With GGA-PBEsol, we obtain for Fe substituting for Ni (site 1 of 3) in Mg2CeNi9 (R-3m) (1 in 36) a unit-cell parameter a of 4.792 Å, a c of 23.39 Å, a mean distance between the dopant and its 6 nearest neighbours of 2.344 Å and a per-atom volume change ΔV/V0 of 0.191 %.
Calculations on InZnY2 (P4/mmm) with r²SCAN+SOC yield a density of electronic states g(E) within roughly 0.2 eV on either side of the Fermi level of 0.645 states/eV per atom and a mean Fermi speed of 3.776 10⁵ m/s.
With HSE, we obtain for a ruthenium-on-aluminum substitution (Ru_Al) in AlNb2C MAX phase (on 1 of 8 sublattice sites) (remark: doubtful: it includes the strain energy of another functional's geometry) an energy of substitution of 1.59 eV.
Calculations on Ag2AsS3 (Imm2) with TASK (remark: doubtful) yield a density of electronic states g(E) within roughly 0.2 eV on either side of the Fermi level of 0.317 states/eV per atom.
With r²SCAN+rVV10, we obtain for HfCoNiIn (F-43m) a density of electronic states g(E) within roughly 0.4 eV on either side of the Fermi level of 0.299 states/eV per atom, a spin polarization near the Fermi level of 18.49 % and a largest on-site spin moment of 1.552 μB.
With HSE, we obtain for In3Al3P2As4 (P3m1) a unit-cell parameter a of 4.112 Å and a c of 20.24 Å.
With HSE06+D3(BJ), we obtain for neutral sulfur on the tellurium site (S_Te) (site 2 of 3) in W2Nb2S5Te3 (P3m1) (36-atom supercell, referenced to the pure elements) (remark: doubtful: it includes the strain energy of another functional's geometry) a formation energy of -1.25 eV.
Calculations on the GeO2 (100) surface (Pnma) (t_film = 4.8 Å) with HSE12 yield a calculated energy gap of 5.05 eV. Experiment gives bulk GeO2 (rutile, P42/mnm) a band gap of 4.68 eV (10 K, optical absorption).
Calculations on Ga substituting for Sn (7-fold site) in Co3Sn7 (Im-3m) (1 in 28) with r²SCAN yield a density of electronic states g(E) within roughly 0.4 eV on either side of the Fermi level of 0.389 states/eV per atom.
With r²SCAN, we obtain for a neutral rhodium self-interstitial (Rh_i) in AuRh4La2As3 (P-4m2) (30-atom simulation cell) a maximum atomic displacement in the host lattice of 1.349 Å.
Calculations on a neutral zinc vacancy (V_Zn) (next to 4 Ag, 2 La and 6 Zn) in Zn7Ag5La (C2) (26-atom supercell, referenced to the pure elements) with r²SCAN yield a formation energy of 0.35 eV.
With r²SCAN, we obtain for a platinum-on-manganese substitution (Pt_Mn) in orthorhombic Al6Mn (on 1 of 6 sublattice sites) a unit-cell parameter a of 7.462 Å, a unit-cell parameter b of 6.440 Å, a c of 8.787 Å, a mean distance between the dopant and its 10 nearest neighbours of 2.623 Å and a per-atom volume change ΔV/V0 of 0.906 %.
With r²SCAN, we obtain for a neutral copper vacancy (V_Cu) in Cu2BaSi (R-3m) (32-atom simulation cell) a mean outward displacement of first-shell atoms from the defect site of -0.004 Å and a maximum atomic displacement in the host lattice of 0.219 Å.
Calculations on GaIrSrBa (R3m) with r²SCAN yield a mean atomic volume of 35.1 Å³/atom.
With r²SCAN, we obtain for the NiCaPN (100) surface (P4/nmm) (t_film = 5.4 Å) a surface energy σ of 1.40 J m-2.
With DFT-LDA, we obtain for AlNi4 (I4/m) (remark: doubtful: it includes the strain energy of another functional's geometry) a formation energy per atom of -0.36 eV per atom.
With HSE, we obtain for the (11-20) surface of BaPdZn2 (R3m) (4.4 Å film) a density of electronic states g(E) within roughly 0.2 eV on either side of the Fermi level of 0.544 states/eV per atom.
With HSE, we obtain for Al2Ni5CoNb4 (Amm2) a density of electronic states g(E) within roughly 0.4 eV on either side of the Fermi level of 0.851 states/eV per atom.
Calculations on GaAl3In6P10 (C2) with GW (G0W0 from PBE) yield a calculated energy gap of 1.80 eV.
Calculations on the Ga2NP (010) surface (Cm) (t_film = 5.3 Å) with GGA-PBEsol yield an ionization potential of 5.37 eV.
Calculations on a film, in (010) orientation, of InRuZr (t_film ≈ 12 Å, surface ∥ parent {001}_tet, Ga replacing the outermost In) with HSE12s yield a density of electronic states g(E) within roughly 0.2 eV on either side of the Fermi level of 0.673 states/eV per atom.
With DFT-LDA, we obtain for the Ga3NAsSb (010) surface (Imm2) (t_film = 3.9 Å) (remark: doubtful: it includes the strain energy of another functional's geometry) a surface energy σ of 0.47 J m-2.
Calculations on a neutral magnesium vacancy (Vac_Mg) (4-fold site) in V2MgO4 (R3m) (28-atom supercell, referenced to the pure elements) with HSE (remark: doubtful: it includes the strain energy of another functional's geometry) yield a formation energy of 5.54 eV.
With r²SCAN, we obtain for neutral manganese on the iron site (Mn_Fe) in FeMn2Si (I4/mmm) (32-atom supercell, referenced to the pure elements) (remark: doubtful: the cell may not be fully relaxed) a formation energy of 0.12 eV.
With SevenNet-0 (machine-learned potential), we obtain for BiCoRbCl6 (P312) a formation energy per atom of -1.17 eV per atom.
With r²SCAN+SOC, we obtain for ZrHfN (P3m1) (remark: doubtful: it includes the strain energy of another functional's geometry) a formation energy per atom of -1.36 eV per atom.
Calculations on the Sc8C2O (110) surface (C2/m) (t_film = 11.2 Å) with SevenNet-0 (machine-learned potential) yield a surface energy σ of 1.33 J m-2.
Calculations on the anatase HfO2 (110) surface (t_film = 5.6 Å) with r²SCAN yield a surface energy σ of 1.78 J m-2.
Calculations on a neutral platinum vacancy (V_Pt) (site 2 of 3) in Zn2PdPt5 (Pbam) (32-atom simulation cell) with v2-sregTM yield a density of electronic states g(E) within roughly 0.4 eV on either side of the Fermi level of 0.787 states/eV per atom.
Calculations on the (11-20) surface of YRhAl4Ge2 (R-3m) (6.1 Å film) with r²SCAN yield a WF of 4.36 eV.
With HSE, we obtain for Bi2Te2Se (P21/m) a mean atomic volume of 33.7 Å³/atom.
With r²SCAN, we obtain for a vanadium-on-iridium substitution in IrSr4O6 (R-3c) (on 1 of 4 sublattice sites) (remark: doubtful) an energy of substitution of -5.42 eV.